Computed values

## titanium orthosilicate in I-4, #82, biaxial ε_∥ = -0.5%, (110) plane
DFT (PBE) results
calculated band gap: 4.0 eV

## CdHgBr2I2 in P-4m2, #115, biaxial ε_∥ = +3%, (001) plane
HSE06@PBE results
calculated band gap: 2.1 eV

## Ni3ISn2N in R3m, -0.5% uniaxial strain along [1-100]
DFT (PBEsol) results
calculated band gap: 0.0 eV

## MgGa2GeN4 in I-4, #82, biaxial ε_∥ = -0.75%, (001) plane
DFT (PBE) results
calculated band gap: 2.0 eV

## ZnCTe2 in R3m, #160
rev-vdW-DF2 results
calculated band gap: 0.0 eV

## FeNbAs2Cl2 in P-6m2, +2% biaxial strain in the (0001) plane
DFT-LDA results
calculated band gap: 0.0 eV

## zirconium(IV) silicate in F-43m, #216, pressurized to 1.5 GPa
HSE06@PBE results
calculated band gap: 6.5 eV
experiment: ZrSiO4 (amorphous) at ambient pressure: band gap = 6.0 eV

## lanthanum lutetium aluminum oxide (LaLuAl2O6) in I-42m, #121, +1.2% strain applied along the [001] axis
HSE06@PBE results
calculated band gap: 5.5 eV

## cobalt nickel oxide (CoNiO4) in R-3m, #166, -4.5% strain applied along the [11-20] axis
PBE+D3(BJ) results
calculated band gap: 0.0 eV

## Al2B4N5P in P3m1, #156
DFT-LDA results
calculated band gap: 0.0 eV

## alpha-quartz silicon(IV) oxide, +2% strain applied along the [0001] axis
PBE0@PBE results
calculated band gap: 8.2 eV
experiment: unstrained SiO2 (quartz, P3121): band gap = 9.0 eV (approximate)

## ordered ZrS1.5Se0.5 in P3m1, #156
GW (G₀W₀@LDA) results
calculated band gap: 0.9 eV

## zinc-blende AlP in F-43m, +2% biaxial strain in the (111) plane
r2SCAN meta-GGA results
calculated band gap: 1.8 eV
experiment: unstrained AlP (adamantine, F-43m): band gap = 2.41 eV (300 K)

## potassium yttrium tin oxide (KYSn2O6) in Amm2, #38, pressurized to 7.5 GPa
HSE06@PBE results
calculated band gap: 3.8 eV

## wurtzite cuprous iodide, uniaxial [0001] strain of +1.6%, laterally clamped
B3LYP results
calculated band gap: 2.6 eV
experiment: unstrained CuI (F-43m): band gap = 2.95 eV

## MgZnSnSiO6 in R3, on the lattice of MgZnGeSiO6
PBE0@PBE results
calculated band gap: 5.7 eV

## sodium zirconium tungsten sulfide (Na2ZrWS4) in P-6m2, #187, biaxial ε_∥ = +1.5%, (11-20) plane
DFT (PBEsol) results
calculated band gap: 0.0 eV

## ordered Mg0.8Zn0.2O in I4/m, #87
HSEsol results
calculated band gap: 4.8 eV

## cubic zinc telluride
HSE06@PBE results
calculated band gap: 2.1 eV
experiment: band gap = 2.39 eV (2 K)

## lead titanium tin oxide (Pb2TiSnO6) in Pmm2, #25, biaxial ε_∥ = +0.5%, (010) plane
r²SCAN0 results
calculated band gap: 4.1 eV

## hexagonal La2O3 in P-3m1, +2.25% biaxial strain in the (0001) plane
DFT-LDA results
calculated band gap: 3.5 eV
experiment: unstrained La2O3 (P-3m1): band gap = 6.0 eV

## ordered CdTe0.25S0.75 in P-43m, #215, +1.6% strain applied along the [111] axis
HSE06 hybrid DFT results
calculated band gap: 1.4 eV

## tantalum niobium oxide (TaNbO5) in P2/m, #10
DFT-LDA results
calculated band gap: 1.7 eV

## InAl2As2Bi in P3m1, #156
r2SCAN meta-GGA results
calculated band gap: 0.0 eV

## SnWS2Se2 in P3m1, #156
HSEsol results
calculated band gap: 0.0 eV

## hafnium zirconium tin oxide (HfZr2SnO8) in Pmm2, #25
HSE06 hybrid DFT results
calculated band gap: 3.9 eV

## ordered W0.5Mo0.5 in P4/mmm, #123, lattice parameters set to WRu values
DFT (PBE) results
calculated band gap: 0.0 eV

## ScGaAlN3 in P3m1
rev-vdW-DF2 results
calculated band gap: 2.5 eV

## MnFeNi2 intermetallic in Pmmm, #47, biaxial ε_∥ = -2%, (001) plane
DFT (PBEsol) results
calculated band gap: 0.0 eV

## sodium beryllium arsenide (NaBeAs) in F-43m, #216
GW (G₀W₀@PBEsol) results
calculated band gap: 2.4 eV

## CsAlSeTe in Fmmm, #69, -1.5% strain applied along the [010] axis
DFT (PBE) results
calculated band gap: 2.1 eV

## ordered GeS0.5Se0.5 in Pmn21, #31
HSE06 hybrid DFT results
calculated band gap: 1.4 eV
experiment: GeS0.5Se0.5 (alloy, Pnma): band gap = 1.38 eV (polarised absorption and photoreflectance)